According to r²SCAN+rVV10, alpha-CaCl₂·4H₂O has a volume of 10.3 Å^3/atom. As measured, it has a volume of 11.03 Å³/atom (diffraction).
At the r²SCAN+rVV10 level, monoclinic gallium uranium bromide Ga₂UBr₈ (#12) shows a local magnetic moment on U of 1.96 μ_B.
At the r²SCAN+U level, orthorhombic RbFeCl₃·2H₂O (#54) shows an average Bader charge of Rb of 0.89 e, an average Bader charge of Fe of 1.44 e, an average Bader charge of O of -1.25 e, an average Bader charge of H of 0.62 e and an average Bader charge of Cl of -0.76 e.
At the r²SCAN+rVV10 level, CuNb2Te4 (P3m1) shows a nearest-neighbour bond length d(Cu–Te) of 2.47 Å and a nearest-neighbour bond length d(Nb–Te) of 2.80 Å.
At the r²SCAN + SOC level, monoclinic lanthanum magnesium palladium oxide La₂MgPdO₆ (#14) shows a spin splitting of the valence band of 0.00 meV, a k-linear spin-splitting coefficient of the valence band of 0.00 eV Å, a conduction band spin-splitting energy of 0.00 meV and a spin-splitting coefficient α for conduction electrons of 0.00 eV Å.
At the r²SCAN+U level, trigonal AsCuMnO₆ (#163) shows a 4p-projected electron count per As site in the occupied bands of 1.1, an As 4p-band center vs. EF (occupied states) of -5.94 eV, a 2p-projected electron count per O site in the occupied bands of 4.9 and an O 2p-band center vs. EF (occupied states) of -3.27 eV.
At the r2SCAN level, Sr2Ca6RhAg (Fm-3m) shows a bare conduction-electron plasma energy Ep of 3.21 eV, a lowest volume plasmon energy Ep of 4.48 eV, a width of the transparency window above the plasmon of 0.00 eV, a plasmonic quality factor −ε1/ε2 at 633 nm of 0.80, a solar absorptance αs (opaque) of 37 % and a luminous transmittance T_lum for a 10 nm thin film of 51 %.
At the r2SCAN level, CaPd3P2 (C2/m) shows a CIELAB lightness L* of 74, a CIELAB a* of 7, a color parameter b* of 12 and a metric chroma C*ab of 14.
According to r²SCAN+U+rVV10, trigonal rubidium mercury manganese bromide Rb₃HgMn₂Br₉ (#164) has a Néel temperature TN of 34 K, a magnetic ordering temperature in the mean-field approximation of 82 K and a paramagnetic Curie temperature θp of -172 K.
At the r²SCAN+rVV10 level, C28H18N6O10Zn2 (P-1) shows a 2p-projected electron count per N site in the occupied bands of 3.4, an occupied N 2p band center relative to the valence band maximum of -5.38 eV, a 1s-projected electron count per H site in the occupied bands of 0.7 and an occupied H 1s band center relative to the valence band maximum of -6.24 eV.
According to r2SCAN, rhombohedral intermetallic Zr₂Co₃Ni (#166) has a main component Vzz of the EFG tensor at Zr of -1.68 ×10²¹ V/m², a quadrupole asymmetry parameter for zirconium of 0.00, a size of the Zr NMR quadrupolar coupling CQ of 7.14 MHz, a highest Zr NQR frequency of 2.14 MHz, a main component Vzz of the EFG tensor at Co of 1.87 ×10²¹ V/m² and a quadrupole asymmetry parameter for cobalt of 0.77.
At the r2SCAN level, ScMg2 (P6/mmm) shows a Mg–Mg nearest-neighbor distance of 2.92 Å and a Sc–Sc nearest-neighbor distance of 3.18 Å.
At the r2SCAN level, Ba2Rh3AuSn4 (P-4m2) shows a 5d-projected local density of states at the Fermi level per eV per barium atom of 0.55, a 4d-projected local density of states at the Fermi level per eV per rhodium atom of 0.70, a 5d-projected local density of states at the Fermi level per eV per gold atom of 0.12, a 5s-projected local density of states at the Fermi level per eV per tin atom of 0.056 and a 5p-projected local density of states at the Fermi level per eV per tin atom of 0.56.
At the r²SCAN+rVV10 level, triclinic C₇H₉LiO₉S (#2) shows a 1s-projected electron count per H site in the occupied bands of 0.4, an occupied H 1s band center relative to the valence band maximum of -7.29 eV, a 2p-projected electron count per C site in the occupied bands of 2.6, an occupied C 2p band center relative to the valence band maximum of -5.32 eV, a 2p-projected electron count per O site in the occupied bands of 4.8 and an occupied O 2p band center relative to the valence band maximum of -4.45 eV.
According to r2SCAN, monoclinic zinc aluminum sulfide ZnAl₂S₄ (#6) has a CBM effective mass of 0.31 m₀.
According to r2SCAN, MgCoAl3 (Pnma) has an intensity reflection coefficient at 450 nm of 60 %, an intensity reflection coefficient at 550 nm of 57 %, an intensity reflection coefficient at 633 nm of 58 % and an intensity reflection coefficient at 650 nm of 58 %.
At the r2SCAN level, monoclinic yttrium gallium silicide Y₄Ga₅Si₂ (#10) shows an interband imaginary permittivity ε″ at 0.5 eV of 57, an interband imaginary permittivity ε″ at 0.75 eV of 42, an interband imaginary permittivity ε″ at 1 eV of 31, an interband imaginary permittivity ε″ at 1.25 eV of 24, an interband imaginary permittivity ε″ at 1.5 eV of 16 and an interband imaginary permittivity ε″ at 2 eV of 18.
According to r2SCAN, Ta2MoIr (Fm-3m) (remark: metallic, and in good metals electrons carry most of the heat) has a Pugh's ratio B/G of 2.22, a longitudinal sound velocity vL of 5.11 km/s, a transverse sound velocity of 2.71 km/s, an average speed of sound of 3.03 km/s, a Debye temp. of 356 K and a lower limit of lattice thermal conductivity of 0.91 W/m-K.
According to r²SCAN+U, monoclinic lithium thallium plutonium oxide LiTl₂Pu₃O₁₂ (#12) has a formation energy per atom of -2.04 eV atom⁻¹.
According to r2SCAN, orthorhombic intermetallic V₂RuIr₅ (#38) has a stiffness matrix element C11 of 667 GPa, a stiffness matrix element C12 of 187 GPa, a stiffness matrix element C13 of 195 GPa, a stiffness matrix element C22 of 644 GPa, a stiffness matrix element C23 of 190 GPa and a stiffness matrix element C33 of 624 GPa.
At the r²SCAN shifted to the HSE06 gap level, monoclinic LiO₁₂Te₃V (#3) shows a direct absorption edge (α = 1 μm⁻¹) of 3.34 eV, a calculated optical absorption onset relative to Eg of 0.15 eV, a direct absorption edge (α = 10 μm⁻¹) of 3.62 eV, a 589 nm absorption coefficient due to k-conserving transitions of 0.00 per μm and a photovoltaic efficiency limit of a 0.5 μm film from direct optical transitions of 2.1 %.
At the r²SCAN+rVV10 level, monoclinic yttrium bismuth iodide YBiI₆ (#5) shows a volume of 43.0 Å^3/atom.
At the r²SCAN+U level, tetragonal zinc manganese oxide Zn₃Mn₉O₁₆ (#115) shows a volume magnetization μ0M of 0.19 T.
According to r²SCAN+rVV10, orthorhombic BiGeLa₄N (#63) has a stiffness matrix element C44 of 14.7 GPa, a stiffness matrix element C55 of 39.8 GPa and a stiffness matrix element C66 of 24.2 GPa.